Ti3Ru4Al (space group Fmmm) / hybrid DFT (HSE06) / calculated band gap: 0.0 eV
Sm2O3(0001) (space group #164), 5.8 Å thick / PBEsol+SOC / calculated band gap: 0.0 eV; vs expt.: bulk Sm2O3 (phase not stated): band gap = 5.0 eV
TaNb2Ge2 (space group P4/mbm), (100) surface, 6.8 Å film / HSEsol / calculated band gap: 0.0 eV
Ti2NbC (space group C2/m), (110) surface, 10.3 Å film / HISS / calculated band gap: 0.0 eV
In2SeS (space group #44), two-dimensional (2D) nanosheet, thickness of 2 layers / HSE06+D3(BJ) / calculated band gap: 2.1 eV
Cr3C (space group Pnma) / hybrid DFT (HSE06) / calculated band gap: 0.0 eV
VZr2Te4 (space group #12) / DFT (PBEsol) / calculated band gap: 0.0 eV
BaBF5 (space group #38) / hybrid DFT (HSE06) / calculated band gap: 9.2 eV
Nb5VCoRh (space group Pmm2) / DFT (LDA) / calculated band gap: 0.0 eV
PtNiO3(11-20) (space group #148), 7.7 Å thick / r²SCAN+rVV10 (remark: not the ground state) / calculated band gap: 0.0 eV
BaCu2P4 (space group Fddd), (010) surface, 12.6 Å film / HSE12s / calculated band gap: 0.0 eV
SnPd2Y(10-10) (space group #194), 7.8 Å thick / hybrid DFT (HSE06) / calculated band gap: 0.0 eV; vs expt.: bulk SnPd2Y (Fm-3m): band gap = 0 eV (a metal, no gap)
SnPd2Ti2(0001) (space group #166), 9.5 Å thick / DFT (PBEsol) / calculated band gap: 0.0 eV
RhTa2Zr2(110) (space group #139), 4.7 Å thick / hybrid DFT (HSE06) / calculated band gap: 0.0 eV
ScIn2GaAl3N7 (space group Cm) / hybrid DFT (HSE06) / calculated band gap: 2.7 eV
Al2Cu5(0001) (space group #166), 14.3 Å thick / DFT (r2SCAN) / calculated band gap: 0.0 eV